Computed values

Ag3VO4 (space group I-42m) was studied in r2SCAN+rVV10, where its formation enthalpy equals -1.23 eV per atom.
RbCu2As4 (space group I4/mmm) was studied in r2SCAN+rVV10, where its atomic volume equals 22.3 Å³/atom.
Within PBE, TaNiB (space group P-62m) is found to have a G-modulus of 139.2 GPa and a Young modulus of 356 GPa.
Within r2SCAN+rVV10, Cu(OH)Cl (space group P21) is found to have an atomic volume of 13.3 Å³/atom. In experiments on Cu(OH)Cl (P21/c), the volume is 12.85 Å³/atom (diffraction).
Th2N2Te (space group I4/mmm) was studied in HSE06, where its computed Eg^dir equals 2.40 eV and its mass per unit volume equals 9.38 g cm⁻³. As measured, it has a density of 9.44 g/cm³ (U2N2Sb type, X-ray density, X-ray diffraction).
Sr2CdZn3 (space group Imm2) was studied in r2SCAN, where its formation enthalpy equals -0.26 eV per atom.
Li3ZnInSi2 (space group Pmm2) was studied in HSE06 with spin-orbit coupling, where its computed bandgap energy equals 0.20 eV.
CsPbGdS4 (space group P21) was studied in r2SCAN+rVV10, where its G-modulus equals 12 GPa and its Young modulus equals 31 GPa.
LuAsTe (space group P4/nmm) was studied in r2SCAN, where its mass per unit volume equals 8.71 g cm⁻³, its formation energy with respect to competing phases equals 62 meV per atom, its energy of cohesion equals 4.34 eV per atom and its electronic DOS g(EF) equals 0.32 per eV per atom.
Within r2SCAN+U+rVV10, MnSbF8 (space group C2/c) is found to have a computed Eg^dir of 2.35 eV.
Within r2SCAN+U, lithium orthovanadate (space group P-43m) is found to have a formation enthalpy of -2.48 eV per atom.
Ag2ZnGeS4 (space group I-42m) was studied in HSEsol, where its formation enthalpy equals -0.47 eV per atom. When Ag2ZnGeS4 (phase not stated) is measured, the formation enthalpy is -448.9 kJ/mol (298.15 K, from equilibrium with GeS, Ge and ZnS, extrapolated from about 500 K, EMF of galvanic cells).